First-principles data

According to HSE06@PBE, La2O3 (Pbcn) has a calculated electronic band gap of 5.7 eV. In the lab, La2O3 (P-3m1) shows a band gap of 5.4 eV (single crystal, optical absorption edge).
According to HSE06@PBE, GaLiO2 (Pna21) has a calculated electronic band gap of 4.8 eV. Experimentally, it has a band gap of 5.6 eV (orthorhombic).
According to HSE06@PBE, trigonal In2S3 (P-3m1) (biaxially strained by -1% in the (0001) plane) has a calculated electronic band gap of 1.3 eV. Experimentally, In2S3 (γ, P-3m1) has an optical gap of 1.44 eV (300 K, Sb-doped, absorption).
At the HSE06 level, Ga2In4P3Sb3 (P3m1) shows a calculated electronic band gap of 0.0 eV.